First-principles data

Compound; Symmetry; Case; Theory; Remark; Result; expt.
CaRhCoP2; I-4m2; neutral P-on-Rh antisite, 25-atom cell, from the pure elements; HSE06; doubtful: it includes the strain energy of another functional's geometry; energy of formation 3.48 eV; -
epsilon-indium(II) selenide; -; -; HSE12; -; "computed widest gap in the density of states around EF 1.414 eV; computed HOMO-LUMO gap 1.414 eV"; band gap 1.31 eV (4 K, near-band-edge photoluminescence peak)
SrGeSe3; #12; -; PBEsol; doubtful; "average electronic part of the relative permittivity 8.114; zero-frequency electronic refractive index (directional average) 2.848"; -
germanium(II) iodide; #186; nanosheet, 1L; LDA; -; cleavage energy Ecl 0.14 J/m2; -
2H-YCuO2; #194; H_{O}, 1 of 16 replaced; r2SCAN; -; energy of substitution 5.79 eV; -
Ca5Cu2Cd; #140; neutral Vac_{Cu}, supercell size: 32 atoms, reference: pure elements; PBEsol; -; energy of formation 0.61 eV; -
SrCaCu2P2; P-3m1; neutral Ca vacancy, 24-atom cell; r2SCAN; -; density of states within about 0.4 eV of the Fermi energy 0.208 states/eV per atom; -
CdZn3Se2Te2; #156; Al_{Cd}, 1 of 4 replaced; r2SCAN; -; "computed widest gap in the density of states around EF 0.808 eV; computed HOMO-LUMO gap 0.000 eV"; -